Simulation summary

formula & space group & case & theory & result & experimental value \\
\hline
CaMoPt & F-43m & - & PBE & E_f 0.38 eV/atom & - \\
SnCs2GeBr6 & R3m, rhombohedral & - & HSE06 & calculated energy gap 1.04 eV & SnCs2GeBr6 (alloy, Pm-3m): band gap = 1.9 eV (diffuse reflectance) \\
Na2Ti5O11 & C2/m & - & PBEsol, of the electrons alone, at long wavelengths & real part of the refractive index 2.308; birefringence 0.258 & - \\
IrMgLi2Si & R3m, rhombohedral & - & the learned potential PET-MAD, at its own relaxed structure and not DFT's & relaxed volume (MLIP only) 14.25 A^3/atom; MLFF formation energy at the MLFF-optimized geometry -0.463 eV/atom; ML-predicted energy above hull at the ML-relaxed geometry 9 meV per atom & - \\
Pd3Mg2Li3Ge3 & P3m1, trigonal & - & r2SCAN & calculated density 5.93 g/cm3; E_coh per atom 3.44 eV/atom; DOS(EF) 0.301 per eV per atom & - \\
SnZnCa & F-43m, cubic & - & an optimally tuned hybrid (PBE-based) & tuned SR EXX fraction 17.2 %; Wannier function spread (tuning orbital) 4.94 Å² & - \\
SrLiN & P42/mmc, tetragonal & - & r2SCAN & ε∞ 5.84 & - \\
chalcopyrite ZnGeAs2 & I-42d, tetragonal & - & r2SCAN & ε∞ 13.30 & - \\
Be3CoLa2 & Pmm2, orthorhombic & - & r2SCAN+rVV10 & calculated density 5.35 g/cm3; E_coh per atom 3.99 eV/atom; DOS(EF) 0.844 per eV per atom & - \\
CsLiMoO4 & F-43m & - & r2SCAN+rVV10 & calculated density 3.40 g/cm3; E_coh per atom 5.15 eV/atom & - \\
Ce2Ba3O7 & Cmc21, orthorhombic & - & r2SCAN & calculated density 6.10 g/cm3; formation energy ΔEcp relative to the most competing phases 3 meV per atom; E_coh per atom 6.15 eV/atom & - \\
PtKB & P-6m2, hexagonal & - & r2SCAN & E_f -0.19 eV/atom & - \\
RhO2 & Pa-3, cubic & - & r2SCAN, for the best-conducting or the mean polarisation & lowest plasmon energy (best-conducting or mean polarization) 10.31 eV & - \\
CuPaCl6 & P-31m & no spin & r2SCAN & E_f -1.72 eV/atom & - \\
Pd3Cs2S4 & Fmmm, orthorhombic & - & r2SCAN+rVV10 & lowest optical phonon frequency 55 cm-1; maximum phonon frequency ω_max at Γ (with NAC) 358 cm-1 & - \\
ZnCsSb2 & P21/c, monoclinic & - & Boltzmann equation in r2SCAN & BTE-calculated mean phonon thermal conductivity κph at 300 K using the r²SCAN functional 0.39 W m⁻¹ K⁻¹; ratio of maximum to minimum directional lattice thermal conductivity at 300 K from the Boltzmann transport equation with the r2SCAN functional 2.18; lattice thermal conductivity along the least conductive direction at 300 K (BTE, r2SCAN) 0.22 W m⁻¹ K⁻¹ & - \\
SnTiO4 & Cmmm, orthorhombic & - & HSE06 & calculated energy gap 3.47 eV & - \\
W3BaRb4O12 & P63, hexagonal & - & r2SCAN & calculated density 4.63 g/cm3; formation energy ΔEcp relative to the most competing phases 25 meV per atom; E_coh per atom 5.64 eV/atom & - \\
BiAgNa2 & Cmcm, orthorhombic & - & PET-OMAD, Reuss's bound at 300 K (on a structure that the potential relaxed and DFT didn't) & MLFF Reuss bound on the bulk modulus at T = 300 K 21 GPa & - \\
FeBa3N3 & P63/m, hexagonal & - & r2SCAN & magnetic moment 0.00 μ_B/atom & - \\
AgSCN & P63mc, hexagonal & - & r2SCAN & calculated density 3.03 g/cm3; formation energy ΔEcp relative to the most competing phases 294 meV per atom; E_coh per atom 4.32 eV/atom & AgSCN (C2/c): density = 3.746 g/cm³ \\
Nb2Pt2GaAl & P-4m2 & - & HSE06 & average volume per atom 18.2 A^3/atom & - \\
InCu & P6/mmm, hexagonal & - & r2SCAN & E_f -0.06 eV/atom & - \\
MgP2O6 & C2/c, monoclinic & - & r2SCAN & average volume per atom 11.3 A^3/atom & - \\